First-principles data

Within DFT (LDA), a neutral N vacancy in Nb2CN (R-3m) (28-atom simulation cell, with respect to the elemental phases) (remark: doubtful: it includes the strain energy of another functional's geometry) is found to have a ΔEf of 2.48 eV.
Within DFT-PBEsol, the (100) surface of In2GaAs3 (Imm2) (8.4 Å film) is found to have an average nearest-neighbor distance of 2.507 Å, a height difference between the highest and lowest nuclei in the film of 6.892 Å and a shortest interatomic distance d_min of 2.430 Å.
Within DFT-PBE, the HfWTe8 (100) surface (P422) (13.0 Å slab) (remark: doubtful: it includes the strain energy of another functional's geometry) is found to have a surface energy per unit area of 0.11 J/m2.
In experiments on bulk BeTe (zinc blende, F-43m), the smallest direct gap is 4.1 eV (300 K, optical reflection). the zincblende BeTe (110) surface (17.8 Å slab) was studied in HSE06@PBE, where its calculated direct band gap equals 2.756 eV.
A neutral Si vacancy (next to 1 Mo, 2 Nb, 9 Si and 2 Ti) in TiNb2MoSi8 (C222) (24-atom cell, from the pure elements) was studied in PET-OMAD-S (machine-learned potential), where its ΔEf equals 1.92 eV.
Within optB88-vdW, Cd substituting for Ag in MgAg (P4/mmm) (under +1.5% of biaxial strain in the (001) plane, 1 in 16) is found to have an average DOS within approximately ±0.4 eV of the Fermi level of 0.299 states/eV per atom.
As measured, AlSb (F-43m) has a volume of 28.86 Å³/atom (diffraction). Within DFT (r2SCAN), AlSb is found to have an average volume per atom of 29.6 Å^3/atom.
Within DFT (r2SCAN), the L10 PdNi (110) surface (3.8 Å slab) is found to have a work function of 4.97 eV.
Measurements on Sc2O3 (cubic, Ia-3) find a band gap of 6.0 eV. Within DFT-PBE, A-type Sc2O3 is found to have a calculated band gap of 3.48 eV.
Ti3VSi8 (C222) was studied in rev-vdW-DF2, where its average DOS within approximately ±0.4 eV of the Fermi level equals 0.315 states/eV per atom.
Within DFT-PBEsol, a neutral native Mg interstitial in Mg4AlSb (R-3m) (calculated in a cell of 24 atoms) (remark: doubtful) is found to have an average DOS within approximately ±0.4 eV of the Fermi level of 0.273 states/eV per atom.
the alpha-Ta2C (11-20) surface (6.2 Å slab) was studied in DFT-PBE, where its average DOS within approximately ±0.2 eV of the Fermi level equals 0.950 states/eV per atom.